DFT results

Within BEEF-vdW, Ba3P3O10Cl (Pca21) is found to have a calculated smallest valence-to-conduction band separation at the same k-point of 5.33 eV.
CdSc2S4 (Fd-3m) was studied in PBE0, where its calculated smallest valence-to-conduction band separation at the same k-point equals 2.65 eV. In experiments on it, the optical gap is 2.3 eV (spinel, optical absorption).
Within GGA-PBEsol, calomel (HgCl) is found to have a calculated smallest valence-to-conduction band separation at the same k-point of 3.15 eV.
KAg2PS4 (I-42m) (based on the r2SCAN crystal structure) was studied in G0W0 from r2SCAN, plus r2SCAN's shift by spin-orbit coupling, where its calculated smallest valence-to-conduction band separation at the same k-point equals 3.21 eV.
Within r2SCAN+D3, alpha-CuN3 is found to have a calculated smallest valence-to-conduction band separation at the same k-point of 1.19 eV. When it is measured, the band gap is 4.17 eV.
Within BEEF-vdW, wurtzite AlN is found to have a calculated smallest valence-to-conduction band separation at the same k-point of 4.24 eV. As measured, it has a band gap of 6.0 eV (direct).
Within AM05, KInSe2 (potassium indium selenide) (C2/c) is found to have a calculated smallest valence-to-conduction band separation at the same k-point of 1.59 eV. Measurements on KInSe2 (C2/c) find a band gap of 2.71 eV (film, UV/visible spectroscopy).
Li(H2SeO3)(HSeO3) (Pc) (on the r2SCAN structure) was studied in QSGW with the vertex, where its calculated smallest valence-to-conduction band separation at the same k-point equals 8.09 eV. In experiments on Li(H2SeO3)(HSeO3) (Pc), the optical gap is 4.9 eV (single crystal, 298 K, approximate value, optical absorption edge).